First-principles data

Within derived from the RPA on the spins' coupling (on r²SCAN+U's orbitals), NaMn2NS (P4mm) is found to have an EFM − E_AFM for the lowest antiparallel configuration (RPA) of 415 meV per magnetic atom. rock salt AlN was studied in DD-r²SCANH, where its computed VBM–CBM gap equals 7.1 eV. Experiment gives AlN (adamantine, P63mc) a band gap of 6.2 eV (300 K). Within DFT (r2SCAN), Hf7Si (Fmmm) is found to have a heat of formation of -0.2 eV/atom. ReB2 (R-3m) was studied in DFT (r2SCAN), where its mean atomic volume equals 9 A^3/atom. When ReB2 (P63/mmc) is measured, the volume is 9.08 Å³/atom (diffraction). Within r²SCAN+U, V2Si2O7 (P-1, triclinic) is found to have a computed Eg^dir of 1.68 eV. Within DFT (r2SCAN), ordered Ta0.25Nb0.75N (P-6m2, hexagonal) is found to have a mean atomic volume of 11 A^3/atom. Within DFT (r2SCAN), VB4 (Pnnm, orthorhombic) is found to have a net magnetization of 0.0 μB/atom. MgV2(BO3)2 (Pnnm, orthorhombic) was studied in r²SCAN+U, where its net magnetization equals 0.0 μB/atom.